rhombohedral Zn2SbTi3O8 (space group R-3m), (10-10) biaxial strain, ε∥ = +2%, ε⊥ = 0 | DFT (r2SCAN) | mean nearest-neighbour distance 2.060 angstrom | d_min(Sb–first shell) 2.274 angstrom | largest Sb–ligand distance in the first coordination shell 2.279 angstrom
trigonal Ga3In3P2As4 (space group P3m1), (11-20) plane strained biaxially by +1.6% | DFT (r2SCAN) | volume per atom 25 Å^3/atom
rhombohedral B5AlN4P2 (space group R3), (0001) plane strained biaxially by +1% | hybrid DFT (HSE06) | volume per atom 9 Å^3/atom
tetragonal Sn5Co4Fe (space group P4/mmm) | DFT (r2SCAN) | electronic DOS in a window of about ±0.2 eV centered on the Fermi energy 0.352 states/eV per atom | spin polarization ratio near the Fermi energy -24.03 %
monoclinic K3Cs3H4F2 (space group C2) | DFT (r2SCAN) | lattice constant a 7.277 angstrom | unit cell dimension b 12.63 angstrom | c lattice constant 7.237 angstrom | ρ_calc 2.981 g/cm^3 | mean nearest-neighbour distance 2.785 angstrom | conventional unit cell angle β 110.8 deg
C10H12As2O8S2 (space group P-1) | rVV10 | ΔEf -0.4 eV atom⁻¹
rhombohedral CuPd (space group R-3m) | mBEEF (remark: doubtful: it includes the strain energy of another functional's geometry) | total energy with respect to the CsCl structure type 26.53 meV/atom
L12 Ir3Nb | hybrid DFT (HSE06) | volume per atom 15 Å^3/atom [experiment: volume = 14.75 Å³/atom (diffraction)]
tetragonal Mn4V2GeSi (space group P4/mmm) | PET-OMat-S (machine-learned potential) | ΔEf -0.3 eV atom⁻¹
monoclinic In2Zr3S6 (space group C2/m) | DFT-PBEsol | volume per atom 22 Å^3/atom
tetragonal Ga3CoTi4 (space group P4/mmm) | r2SCAN+rVV10 | ΔEf -0.5 eV atom⁻¹
tetragonal FeNaCs2ClF5 (space group I4mm) | hybrid DFT (HSE06) | net spin moment 0.5 μB/atom
orthorhombic N (space group Immm), 1.5 GPa | HSE06+D3 (remark: doubtful: two programs disagree under rev-vdW-DF2) | lattice constant a 3.420 angstrom | unit cell dimension b 4.415 angstrom | c lattice constant 4.619 angstrom | relative volume variation -18.05 %
WCu2Al (space group P4/mmm) | DFT-PBEsol (remark: without LO-TO splitting) | highest Γ-point phonon frequency 307 1/cm
tetragonal PtPdLaGe2 (space group I-4m2) | MACE-MPA-0 (machine-learned potential) | bulk elastic modulus 98 GPa
CoAl2 (space group Fddd) | DFT-PBEsol | electronic DOS in a window of about ±0.4 eV centered on the Fermi energy 0.687 states/eV per atom